Computed values

Ti3AlC2 (space group P63/mmc), +4.5% shear strain between [1-100] and [0001] | vdW-DF-cx | N(E) within ~0.4 eV of E_F 0.329 states/eV per atom
Mn₂FePtNi₈ (space group Cm), biaxial ε_∥ = -0.8%, (100) plane | HSE06 | N(E) within ~0.4 eV of E_F 0.192 states/eV per atom | electron spin polarization in an energy window around E_F 11.60 % | largest on-site spin moment 3.897 μ_B
cubic CuRh₂O₄ | PBEsol | N(E) within ~0.4 eV of E_F 0.896 states/eV per atom | electron spin polarization in an energy window around E_F -16.34 % | largest on-site spin moment 0.208 μ_B; vs experimental value: CuRh2O4 (tetragonally distorted spinel, I41/amd): ordered moment = 0.56 μB (powder, for Cu, 4 K, neutron scattering)
WVSTe₃ (space group P3m1), ferromagnetic (0001) sheets with alternating magnetization | r2SCAN+rVV10 | N(E) within ~0.4 eV of E_F 0.224 states/eV per atom | largest on-site spin moment 1.158 μ_B | relative energy vs. FM start -0.04 meV per V atom
ordered PbGe₀.₂₅Si₁.₇₅ (space group P3m1), under 2 GPa | LAK (remark: doubtful: the cell's symmetry or starting geometry may have kept it from a lower structure) | N(E) within ~0.4 eV of E_F 0.389 states/eV per atom
MoPtB₂ (space group Pnma) | SG4 | N(E) within ~0.4 eV of E_F 0.276 states/eV per atom
La₂NiAlO₆ (space group R3̄), ferromagnetic (0001) sheets with alternating magnetization | r²SCAN | N(E) within ~0.4 eV of E_F 0.234 states/eV per atom | largest on-site spin moment 0.972 μ_B | energy with respect to the ferromagnetically initialized state 35.94 meV per Ni atom
La₄Bi₃Te (space group P2/c), biaxial ε_∥ = +1%, (100) plane | HISS | N(E) within ~0.4 eV of E_F 0.267 states/eV per atom | ΔE vs. the undeformed cell 1.866 meV/atom | mean in-plane stress (negative in compression) 0.828 GPa
NbSn₃S₇Se (space group R3m) | rSCAN | N(E) within ~0.4 eV of E_F 0.312 states/eV per atom
Ag₃BiSe₄ (space group Pmn2₁) | WC | N(E) within ~0.4 eV of E_F 0.597 states/eV per atom
Ti₇Ni₆ (space group R3̄m), biaxial ε_∥ = +0.75%, (0001) plane | r²SCAN | N(E) within ~0.4 eV of E_F 1.174 states/eV per atom | ΔE vs. the undeformed cell 1.425 meV/atom | mean in-plane stress (negative in compression) 2.098 GPa
ZrNH (space group P4₂/mmc) | LAK | N(E) within ~0.4 eV of E_F 0.115 states/eV per atom